Computed values

crystal; symmetry; system; theory; remark; result; measured
GaAlSe3; Cc; Os on Ga's site; the study of a defect in HSE06 (in r2SCAN+rVV10's lattice); -; "defect's donor level by HSE06, below the conduction-band bottom 1.55 eV; defect's acceptor level by HSE06, above the valence-band top 1.71 eV; defect's deepest level by HSE06, from the nearer band edge 0.98 eV"; -
LiNiPt₂O₆; C2/m; -; r2SCAN; the magnetic order is undecided; "largest atomic moment 0.90 μB; magnetisation 0.00 T; lead of parallel spins over the best other order 0.0 meV per magnetic atom"; -
NdAuIn; P-62m; -; r2SCAN; -; volume 24.3 Å³ per atom; volume 23.64 Å³/atom (diffraction)
CeHf₃O₈; P1; -; r2SCAN; -; "depth of the self-trapped hole's level 1.48 eV; hole self-trapping energy 0.57 eV; depth of the level of a hole self-trapped on O 1.48 eV"; -
BaAs₂P(201) slab; C2/m; -; r2SCAN; -; surface energy 0.53 J/m²; -
D022-Mn₃Ge; -; -; r2SCAN; -; volume 13.8 Å³ per atom; -
Mg8Cd3ZnS12; P1; -; r2SCANh; -; formation energy -1.41 eV per atom; -
CdBe₂Se₃; Cmc2₁; carriers: holes; HSE06; -; "hole mass in HSE06, in the lightest direction 0.51 mₑ; hole mass in HSE06, in the heaviest direction 1.21 mₑ; assured density-of-states mass of the holes in HSE06 0.63 mₑ; complexity factor of the holes in HSE06 0.9; assured complexity factor of the holes in HSE06 0.9; least vertical distance from the holes' band to the next, near its edge, in HSE06 0.06 eV"; -
Ag₄Zn₃Al₂; P-1; Cl interstitial (Clᵢ); r2SCAN; -; "volume that one added Cl atom takes up 34.2 Å³; change of the cell's net moment with one Cl atom added 0.00 μB"; -
Li6Cu8ZnMo12O48; P1; -; r2SCAN; the magnetic order is undecided; "largest atomic moment 0.68 μB; magnetisation 0.00 T; lead of parallel spins over the best other order -11 meV per magnetic atom"; -
Sc₂ZrTi₂N₆; Cmcm; -; r2SCAN; -; "density 5.06 g/cm³; energy above competing phases 46 meV/atom; cohesive energy 6.57 eV/atom"; -
Y4PtTe; Pnma; -; r2SCAN; -; magnetic moment 0.00 μB per atom; -